PBEsol+D3(BJ) predicts that the (11-20) facet of elemental sulfur (S) (Pm-3m) (thickness t = 12.5 Å) has a work function Φ of 5.19 eV. Experiment gives S (Fddd) a work function of 5.4 eV.
GGA-PBE gives B substituting for C (next to 6 Ta) in Ta4NbC5 (C2/m) (1 in 15) an a-axis length of 10.52 Å, a cell length b of 3.173 Å, a c of 7.778 Å, a ⟨dNN⟩ (dopant site, 6-fold coordination) of 2.265 Å and a volume change per atom of 0.530 %.
HSE06@PBE gives a (100) film of GaAlO3 (about 12 Å thick (on the ordered crystal's own axes)) a CBM depth below vacuum of 3.45 eV.
PET-OMat-S (machine-learned potential) predicts that the (1 0 0) facet of Fe2LaSi2 (I4/mmm) (thickness t = 8.1 Å) has a surface energy of 1.78 J/m2.
GGA-PBEsol gives LuNaSSe (I41md) (remark: doubtful: it includes the strain energy of another functional's geometry) an E_form of -1.69 eV per atom.
GGA-PBE gives the (1 1 0) facet of diamond (carbon) (slab thickness 5.1 Å, H-passivated) a centre-to-centre vertical distance between the film's highest and lowest atoms other than hydrogen of 3.741 Å and a d_min (non-H atoms only) of 1.524 Å.
MACE-MPA-0 (machine-learned potential) gives the neutral hydrogen interstitial (H_i) in AlBN2 (P3m1) (biaxially strained by -1% in the (0001) plane, supercell of 36 atoms, pure-element chemical potentials) an E_f of 0.64 eV.
LDA gives the (11-20) surface of Zn2SeTe (P3m1) (8.3 Å film) (remark: doubtful: it includes the strain energy of another functional's geometry) a surface energy of 0.44 J/m2.
GGA-PBE predicts that the (0 0 1) facet of PdSbTe (P213) (thickness t = 13.3 Å) has a DOS near EF (about ±0.2 eV) of 0.447 states/eV per atom.
PET-OMat-S (machine-learned potential) gives CoFe2Ni3O8 (R-3m) an isotropic shear modulus μ (Hill approximation) of 68.08 GPa, an E_Hill of 179.6 GPa, a max. Γ phonon freq. (computed cell) of 639.2 cm^-1, a Voigt-Reuss-Hill Poisson ratio ν_VRH of 0.319, a vL (polycrystal) of 6.840 km s⁻¹ and an aggregate shear-wave velocity VS of 3.525 km s⁻¹.
GGA-PBE predicts that the (0 1 0) facet of BInN4Sc2 (Cm) (thickness t = 5.2 Å) (remark: doubtful: the cells may differ in a second way, such as a distortion that only some of them made, so their differences needn't come from the stated change) has a CBM depth below vacuum of 3.27 eV.
r²SCAN predicts that tetragonal scheelite bismuth orthovanadate has a theoretical lowest direct bandgap of 2.393 eV.
GGA-PBE predicts that the (1 1 1) facet of nickel (Ni) (Fm-3m) (thickness t = 9.9 Å) has a work function Φ of 5.00 eV. Experiment gives it a work function of 5.22 eV (fcc, single crystal, (111) face, thermionic emission).
LDA predicts that Cl substituting for O in BaPbAlTaO6 (I-4m2) (1 in 18) has a theoretical largest Eg near the Fermi energy of 2.842 eV and a theoretical gap between the highest occupied and lowest unoccupied levels of 0.000 eV.
HSE03 gives dialuminum triselenide (Al2Se3) (Cc) a theoretical largest Eg near the Fermi energy of 2.680 eV and a theoretical gap between the highest occupied and lowest unoccupied levels of 2.680 eV. Experiment gives Al2Se3 (Cc) a band gap of 3.1 eV.
WC gives the (100) surface of FeB-type HfSi (Pnma) (3.4 Å film) a work function Φ of 3.23 eV.